Simulation summary

According to DFT-r2SCAN, cubic strontium hafnate (No. 221) has a volume per atom of 13.8 Å3/atom.
According to MACE-MPA-0 (machine-learned potential), Al2B2N3Sb (No. 38) (remark: doubtful: it relaxed to a cell whose proportions differ from the given one's by over 8%) has a polycrystalline shear modulus in the Voigt-Reuss-Hill approximation of 26.65 GPa, an isotropic Young's modulus in the Voigt–Reuss–Hill (VRH) scheme of 71.65 GPa, a νH of 0.344, a polycrystalline P-wave velocity of 5.817 km s⁻¹, a S-wave velocity of the polycrystalline material of 2.834 km s⁻¹ and a Debye temperature from elastic wave velocities of 384.6 K.
At the LDA+U level, Sr2HfTiO6 (No. 38) (remark: doubtful) shows a volume per atom of 12.6 Å3/atom.
At the DFT-PBEsol level, InYAl4N6 (No. 156) shows a volume per atom of 12.4 Å3/atom.
According to DFT-PBEsol, titanium orthosilicate (No. 216) (on the lattice of HfSiO4) has a low-frequency dielectric constant of 5.7. In the lab, Ti0.5Si0.5O2 (alloy) shows a static permittivity of 23 (sol-gel film calcined at 600 C, 0.5 kHz to 13 MHz, approximate).
At the PET-OMat-S (machine-learned potential) level, Ni3Cu3Sn2 (Pm) (remark: without LO-TO splitting) shows an ω_max(Γ) of 233 cm^-1.
According to DFT-PBE, LuScTa2Se8 (No. 8) has a min. Se–1NN distance of 2.344 angstrom and a longest Se bond length in the first coordination shell of 2.881 angstrom.
According to DFT-r2SCAN, calcite-type scandium borate has a formation energy of -3.28 eV/atom.
At the DFT (LDA) level, 1T-SnSe2 (P-3m1) (at 8 GPa) shows a volume per atom of 21.4 Å3/atom. In the lab, SnSe2 (P-3m1) at ambient pressure shows a volume of 25.74 Å³/atom (diffraction).
At the DFT-PBEsol level, Nb2MoVS8 (No. 6) shows a D(E) averaged from about 0.4 eV below to about 0.4 eV above EF of 0.655 states/eV per atom.
According to DFT-PBEsol, SnPbGeSiO8 (P2) has a cell parameter a of 4.495 angstrom, a cell parameter along the b axis of 5.595 angstrom, a unit cell dimension c of 5.024 angstrom, a crystallographic density Dx of 7.292 g/cm3, an average nearest-neighbor distance of 1.888 angstrom and a conventional unit cell angle β of 91.56 °.
According to BLYP, TiNiTe4 (No. 10) has a D(E) averaged from about 0.2 eV below to about 0.2 eV above EF of 0.692 states/eV per atom.
According to MACE-MPA-0 (machine-learned potential), BaCaTi2O6 (No. 44) has a volume per atom of 12.8 Å3/atom.
According to DFT-PBE, Cd3ZnSe4 (P3m1) has a cell parameter a of 4.297 angstrom, a unit cell dimension c of 14.14 angstrom, a crystallographic density Dx of 5.277 g/cm3, an average nearest-neighbor distance of 2.609 angstrom, a min. Se–1NN distance of 2.488 angstrom and a longest Se bond length in the first coordination shell of 2.686 angstrom.
According to DFT-PBEsol, TaVO5 (No. 10) has a min. O–1NN distance of 1.660 angstrom and a longest O bond length in the first coordination shell of 2.099 angstrom.
At the DFT-PBEsol level, Ni2NBr (No. 187) shows a crystallographic density Dx of 7.246 g/cm3, an average nearest-neighbor distance of 2.203 angstrom, a cell parameter a of 3.017 angstrom, a unit cell dimension c of 6.141 angstrom and an average distance from the N site to its 6 nearest neighbors of 2.060 angstrom.